Q: What does PBE give for cuprous aluminate (space group P4mm, #99)?
A: The theoretical density is 4.601 g/cm³, the lattice parameter a is 3.632 Å and the ⟨d⟩ from the Al site to its 4 NNs is 1.818 Å.
In the lab, CuAlO2 (delafossite, R-3m) shows a density of 5.06 g/cm³.

Task: estimate the r2SCAN result for tungsten disulfide (space group Fd-3m, #227) (using the SnS2 cell parameters).
Answer: longitudinal sound velocity vl (polycrystalline) 1.958 km/s, S-wave velocity of the polycrystalline material 1.477 km/s and Debye characteristic temperature from elastic data 164.6 K
In experiments on unstrained WS2 (2M (monoclinic, 1T' layers), C2/m), the Debye temperature is 213.4 K (powder, calorimetric, heat capacity).

Task: estimate the PBE result for W2TeO9 (space group Cmmm, #65) (remark: doubtful).
Answer: hole effective mass mh* harmonically averaged over directions 1.695 m_e

Task: estimate the PBEsol result for ordered Ba0.5Sr0.5RuO3 (space group Fm-3m, #225).
Answer: DOS within ~0.2 eV of EF 0.564 states/eV per atom, spin polarization around the Fermi energy 8.43 % and largest local spin magnetic moment μ_spin 0.999 μ_B

Task: estimate the PBEsol result for the tantalum vanadium tungsten nitride Ta3VW2N6 (space group Pmm2, #25) ((001) biaxial strain, ε = +1.5%).
Answer: DOS within ~0.4 eV of EF 0.350 states/eV per atom, total energy per atom referenced to zero strain 11.27 meV/atom and ⟨σ∥⟩ (tension positive) 11.80 GPa

Task: estimate the PBEsol result for BaGa2As2 (space group P21/c) (-3% biaxial strain in the (010) plane) (remark: doubtful).
Answer: total energy per atom referenced to zero strain 13.99 meV/atom

Task: estimate the TASK result for Pb2TiSnO6 (space group P4/mmm).
Answer: hole effective mass mh* harmonically averaged over directions 0.546 m_e

Task: estimate the PBEsol result for Sn2CSe6 (space group C222) (at 3 GPa).
Answer: lattice parameter a 5.913 Å, unit cell dimension b 12.74 Å, lattice parameter c 7.124 Å, theoretical density 4.476 g/cm³, mean distance to the closest neighbouring atom 2.218 Å and shortest Se–X distance (X in the first shell) 1.963 Å

Q: What does HSE06 give for ordered ScAl0.5Ga0.5O3 (space group R3, #146) ((0001) biaxial strain, ε = +2.4%)?
A: The calculated energy band gap is 6.0 eV.

Q: What does LDA give for TiTaGe2Si2 (space group C2, #5) (remark: doubtful: it includes the strain energy of another functional's geometry)?
A: The formation energy from the elements is -0.5 eV atom⁻¹.

Q: What does PW91 give for an atomically thin sheet of GaSbSe2Te (remark: doubtful)?
A: The ionisation energy is 5.3 eV.

Q: What does PBE give for the Pd-Au-Sn compound Pd5AuSn2 (space group Amm2, #38)?
A: The DOS within ~0.2 eV of EF is 0.372 states/eV per atom.

Q: What does PBEsol give for a sheet of MoO3 (+3% biaxial strain in its plane)?
A: The CBM depth below vacuum is 6.6 eV.

Task: estimate the rVV10 result for PdPtS4O10 (space group P-1, #2) (remark: doubtful).
Answer: hole effective mass mh* harmonically averaged over directions 1.005 m_e

Task: estimate the PBEsol result for the titanium manganese niobium oxide TiMn2NbO8 (space group Cmmm, #65) (remark: not the ground state).
Answer: total magnetic moment per atom 0.5 Bohr magnetons per atom

Q: What does SevenNet-l3i5 (machine-learned potential) give for the Pd-Sc-Hg compound Pd2ScHg (space group Fm-3m, #225)?
A: The lowest optical-branch frequency at the BZ center (negative for an imaginary mode) is 72.66 cm^-1.

Task: estimate the PBE result for the copper aluminum chromium sulfide CuAlCr4S8 (space group F-43m, #216) ((111) biaxial strain, ε = -1%) (remark: doubtful).
Answer: DOS within ~0.4 eV of EF 0.095 states/eV per atom and spin polarization around the Fermi energy 30.73 %

Q: What does GFN1-xTB (tight binding) give for C (space group Fd-3m) (-1% biaxial strain in the (001) plane) (remark: without LO-TO splitting)?
A: The highest phonon wavenumber at q = 0 (without LO–TO splitting) is 1341 cm^-1.
In the lab, unstrained C (diamond, Fd-3m) shows a highest zone-centre phonon of 1332 cm⁻¹ (single crystal, Raman).

Q: What does vdW-DF-cx give for fluorite titanium dioxide (space group Fm-3m, #225)?
A: The polycrystalline shear modulus in the Voigt-Reuss-Hill approximation is 83.61 GPa, the VRH-averaged elastic modulus E is 226.9 GPa, the elastic modulus C11 is 622.5 GPa, the elastic modulus C12 is 84.65 GPa and the elastic modulus C44 is 27.63 GPa.
Measurements on TiO2 (phase not stated) find a Young's modulus of 283 GPa (298 K, isotropic average from single-crystal elastic constants). Measurements on TiO2 (rutile, P42/mnm) find a shear modulus of 115 GPa (isotropic average).

Task: estimate the PET-MAD-S 1.6 (machine-learned potential) result for A15 Ti3Ir (-1.6% [111] uniaxial strain) (remark: without LO-TO splitting).
Answer: highest phonon wavenumber at q = 0 (without LO–TO splitting) 315 cm^-1

Q: What does PBE give for the gallium aluminum oxide GaAlO3 (space group Cm, #8) (pressure: 5 GPa)?
A: The lattice parameter a is 12.07 Å, the unit cell dimension b is 2.986 Å, the lattice parameter c is 5.730 Å, the theoretical density is 4.791 g/cm³, the mean distance to the closest neighbouring atom is 1.829 Å and the shortest Ga–X distance (X in the first shell) is 1.828 Å.

Q: What does LDA give for ZrPtP2Br2 (space group Pm, #6) (remark: doubtful)?
A: The DOS within ~0.2 eV of EF is 0.471 states/eV per atom.

Q: What does PET-OMat-S (machine-learned potential) give for ordered CdS0.5Se0.5 (space group P-4m2, #115) ((001) biaxial strain, ε = +4.5%) (remark: without LO-TO splitting)?
A: The highest phonon wavenumber at q = 0 (without LO–TO splitting) is 223 cm^-1.

Task: estimate the SevenNet-0 (machine-learned potential) result for ordered HgS0.5Se0.5 (space group P4/mmm, #123).
Answer: lowest optical-branch frequency at the BZ center (negative for an imaginary mode) -68.46 cm^-1